We ran DFT (LDA) on zincblende GaP in No. 216 (8 GPa) and found that its theoretical lowest direct band-gap energy E_dir is 2.388 eV. Experiment gives GaP (F-43m) at ambient pressure a smallest direct gap of 2.8 eV. When KF in Fm-3m (-1.5% biaxial strain in the (001) plane) is calculated with GW (G₀W₀@PBE), the theoretical electronic band gap is 9.91 eV. Experiment gives unstrained KF (Fm-3m) an optical gap of 9.8 eV (lowest absorption peak). When MgZnO2 in P3m1 (+4.5% uniaxial strain along [0001]) is calculated with DFT-r2SCAN (remark: doubtful), the orientationally averaged effective hole mass (harmonic average) is 0.881 mₑ. We ran DFT-PBEsol on Al₃BN₂P₂ in No. 115 (uniaxial [001] strain of +2.4%) and found that its elastic Debye temperature θD is 791.1 K.